Calculated properties

Compound  Symmetry  Case  Method  Remark  Result  experiment
PbO  Imm2  +1.6% biaxial strain in the (001) plane, other dimensions held  TPSS  -  total energy per atom referenced to zero strain 3.017 meV/atom; half-trace of the in-plane stress tensor (compression negative) 1.661 GPa  -
tetragonal Al2CoTi  P4/mmm, tetragonal  -  GGA-PBEsol  -  aggregate compressional wave velocity V_P 7.106 km/s; S-wave velocity of the polycrystalline material 4.039 km/s; Debye temperature (elastic) 559.3 K  -
orthorhombic Mg2OS  Cmmm, orthorhombic  -  OFR2  -  cell volume per atom 17 Å³/atom  -
tetragonal F5GaK2  P4/mmm, tetragonal  with the lattice vectors of K2AlF5  optB88-vdW  -  computed band gap 5.7 eV  -
trigonal Al2InPSb2  P3m1, trigonal  -  PET-MAD-S 1.6 (machine-learned potential)  without LO-TO splitting  highest phonon wavenumber at q = 0 (without LO–TO splitting) 356 cm⁻¹  -
cubic AlN  F-43m, cubic  -  PET-OMAD-S (machine-learned potential)  -  aggregate compressional wave velocity V_P 10.34 km/s; S-wave velocity of the polycrystalline material 5.939 km/s; Debye temperature (elastic) 896.8 K  AlN (P63mc): longitudinal speed of sound 11 km/s, Debye temperature 966 K (single crystal, from elastic constants, average of measured single-crystal elastic constants); AlN (wurtzite, P63mc): transverse speed of sound 6333 m/s
tetragonal Mg3S4Sr  P4/mmm, tetragonal  -  r²SCAN  -  ρ 2.919 g cm⁻³; mean nearest-neighbour distance 2.571 Å; a 3.915 Å; c 10.72 Å; avg. NN distance at the Mg site (6 neighbors) 2.717 Å  -
orthorhombic CCl2F2  Fdd2, orthorhombic  under an applied pressure of 1.5 GPa  DD-r2SCANH  -  computed band gap 9.9 eV  -
CdI2-type I2V  -  -  rVV10  -  minimum optical phonon frequency ω_min at the Γ point (imaginary modes negative) 88.13 cm⁻¹  -
Ga4Te3SSe2  Cm  -  WC  -  formation enthalpy -0.4 eV/atom  -
arsenopyrite-type IrN2  -  ε_[100] = +0.75%, uniaxial  HSE  -  minimum optical phonon frequency ω_min at the Γ point (imaginary modes negative) 182.6 cm⁻¹  -
delafossite AgAlO2  R-3m, rhombohedral  -  GGA-PBEsol  -  bulk modulus 171 GPa  -
orthorhombic CoTi3  Immm, orthorhombic  applied [100]–[001] shear of +1.5%  WC  -  electronic density of states near the Fermi level (within about 0.2 eV) 1.195 states/eV per atom; mean Fermi velocity ⟨v_F⟩ 2.420 10⁵ m/s; total energy per atom referenced to zero strain 0.651 meV/atom; shear stress σ_s 0.977 GPa  -
HgZn5S3Te3  P3m1  -  GGA-PBEsol  without LO-TO splitting  highest phonon wavenumber at q = 0 (without LO–TO splitting) 321 cm⁻¹  -
rhombohedral Ca2Pt3Si  R-3m, rhombohedral  -  r²SCAN  -  phonon resistivity ρ_ph perpendicular to c at T = 300 K 30.04 μΩ cm; c-axis electron-phonon resistivity at 300 K 14.87 μΩ cm; electron-phonon interaction constant lambda 0.484; electron MFP at 300 K 7.069 nm  -
tetragonal AgIn2Sn  P4mm, tetragonal  -  HSE  -  bulk modulus 47 GPa  -
cubic Ag2CuIn  F-43m, cubic  -  HSE  -  computed band gap 0.0 eV  -
Mg4STe3  Cm  -  PET-OMat-S (machine-learned potential)  -  modulus of rigidity (Hill average) 13.93 GPa; aggregate Young's modulus Y (VRH) 37.21 GPa; Poisson's ratio (Voigt–Reuss–Hill average) 0.335; aggregate compressional wave velocity V_P 4.066 km/s; S-wave velocity of the polycrystalline material 2.024 km/s; Debye temperature (elastic) 214.7 K  -
orthorhombic CdMgS3Zn  Imm2, orthorhombic  -  GGA-PBEsol  -  average electronic part of the relative permittivity 5.420; long-wavelength index of refraction (isotropic average) 2.328  -
orthorhombic Ge2Sc  Cmcm, orthorhombic  ε_[001] = +1.2%, uniaxial  GGA-PBEsol  without LO-TO splitting  highest phonon wavenumber at q = 0 (without LO–TO splitting) 275 cm⁻¹  -
rhombohedral K4Sb2Zn  R-3m, rhombohedral  -  GGA-PBEsol  doubtful  static k value 9  -
rhombohedral AgCTaTi  R3m, rhombohedral  -  TM  -  cell volume per atom 14 Å³/atom  -
rhombohedral BaCuPtZn  R3m, rhombohedral  -  r²SCAN  -  cell volume per atom 23 Å³/atom  -
AlBN2  Pc  -  HSE  -  computed smallest valence-to-conduction band gap at the same k-point 4.471 eV  -